Simulation summary

We ran PET-OMat-S (machine-learned potential) on La$_2$Ni$_3$PdAs$_4$ (#21) and found that its formation energy is -0.84 eV per atom.

We ran RPA@r²SCAN on MgCo$_2$P$_2$ (#139) and found that its formation energy is -0.51 eV per atom.

When K$_3$TaS$_4$ (#215) is calculated with r2SCAN, the formation energy is -1.40 eV per atom.

When SrPbTi$_2$O$_6$ (#25) is calculated with optB88-vdW (remark: doubtful: it includes the strain energy of another functional's geometry), the formation energy is -3.14 eV per atom.

We ran vdW-DF-cx on AsSb$_3$Se$_2$Te$_4$ (#160) (remark: doubtful: it includes the strain energy of another functional's geometry) and found that its formation energy is -0.16 eV per atom.

When L12 ScRh$_3$ is calculated with HSE06, the formation energy is -0.78 eV per atom. Experiment gives it a formation enthalpy of -206.8 kJ/mol (powder, direct synthesis calorimetry).

When SrLaZn2Sb2 (P-3m1) is calculated with vdW-DF-cx, the formation energy is -0.66 eV per atom.

We ran PBEsol on In$_2$GaSbAs$_2$ (#44) and found that its formation energy is -0.18 eV per atom.

When Y$_3$GeS$_2$ (#164) is calculated with r²SCAN+D3(BJ)-ATM+SOC, the formation energy is -1.97 eV per atom.

We ran PBEsol on BaSrGa2 (P4/mmm) and found that its formation energy is -0.34 eV per atom.

When Sr$_2$CuSi (#160) is calculated with LDA (remark: doubtful: it includes the strain energy of another functional's geometry), the formation energy is -0.31 eV per atom.

We ran PET-OMat-S (machine-learned potential) on CuNiSb (#129) and found that its formation energy is -0.11 eV per atom.